Calculated properties

V₃Ba₂O₉ (P2₁, No. 4)
functional: r²SCAN
mean atomic volume: 14.9 Å³ per atom
experiment: volume = 14.70 Å³/atom (diffraction)

Mn₂SrSb₂ (P3̄m1, No. 164)
functional: PBEsol
remark: not the ground state; without LO-TO splitting
highest-frequency Γ mode without LO–TO splitting: 239 cm^-1

SrSnO3 (Imma)
functional: HSE06
formation energy from the elements: -2.31 eV/atom

Hf₂Si₃C₅ (I4̄m2, No. 119)
functional: BEEF-vdW
D(E) averaged from about 0.2 eV below to about 0.2 eV above EF: 0.080 states/eV per atom

Pb₃S₂I₂ (C2/m, No. 12)
functional: PBEsol
formation energy from the elements: -0.66 eV/atom

Sc₂TmO₄I (P4/mmm, No. 123)
functional: r²SCAN
formation energy from the elements: -3.28 eV/atom

HfZrTiSe6 (P312)
functional: r²SCAN
remark: doubtful: it includes the strain energy of another functional's geometry
energy of mixing ΔE_mix (reference states: HfTi₂Se₆ and HfZr₂Se₆, both in space group P3̄1m): 7.547 meV atom⁻¹

SnCdCu₂S₂Te₂ (Fmm2, No. 42), at 0.5 GPa
functional: PBEsol
remark: without LO-TO splitting
highest-frequency Γ mode without LO–TO splitting: 290 cm^-1

InAsS (P2₁/m, No. 11), +1.6% uniaxial strain along [100]
functional: PBEsol
softest optical mode frequency at q = 0 (negative if unstable): 20.86 cm^-1

A15 Mo3Si (Pm-3n)
functional: PBEsol+SOC
D(E) averaged from about 0.2 eV below to about 0.2 eV above EF: 0.490 states/eV per atom

titanium orthosilicate (Cmmm, No. 65)
functional: r²SCAN
softest optical mode frequency at q = 0 (negative if unstable): 122.9 cm^-1

NbAl (P-6m2)
functional: PBEsol+DMFT
largest paramagnetic-state d-shell local moment at long times: 0.095 μ_B
largest instantaneous d-shell magnetic moment: 1.741 μ_B
quasiparticle mass enhancement factor m*/mb: 1.100